In the lab, BN (hexagonal (h-BN), P63/mmc) shows a smallest direct gap of 6.4 eV (film, 300 K, photocurrent spectroscopy). When BN (boron nitride) (P-6m2, No. 187) (+1.5% biaxial strain in the (0001) plane) is calculated with PBE0@PBE, the calculated smallest direct gap is 6.400 eV.
When SnSi3 (R3m, No. 160) is calculated with PBEsol (remark: without LO-TO splitting), the highest zone-center phonon is 464 cm-1.
We ran HSE06@PBE on rock-salt CsF (Fm-3m) (at 2 GPa) and found that its calculated smallest direct gap is 7.568 eV.
When bct tin (I4/mmm, No. 139) is calculated with PBEsol, the density of states within about 0.2 eV of the Fermi level is 0.531 states/eV per atom and the mean Fermi velocity is 15.45 10⁵ m/s.
We ran PBEsol on γ-titanium aluminide (+3% biaxial strain in the (001) plane) and found that its resistivity times mean free path, ρλ (in the basal plane) is 8.078 10⁻¹⁶ Ω m², its resistivity times mean free path, ρλ (along c) is 11.11 10⁻¹⁶ Ω m² and its mean in-plane stress, positive in tension is 4.266 GPa.
Experimentally, MgAg (Pm-3m) has a resistivity of 4.873 μΩ cm. We ran PBEsol on B2 MgAg (Pm-3m) and found that its resistivity at 300 K is 4 μΩ cm.
We ran PBEsol on ZrCo2Si2 (Fmmm) and found that its volume is 13 Å³/atom.
We ran optB88-vdW on NaTl-type LiZn and found that its density of states within about 0.2 eV of the Fermi level is 0.309 states/eV per atom, its mean Fermi velocity is 10.05 10⁵ m/s, its Drude plasma energy (mean over directions) is 7.853 eV and its resistivity times mean free path, ρλ (mean over directions) is 8.502 10⁻¹⁶ Ω m².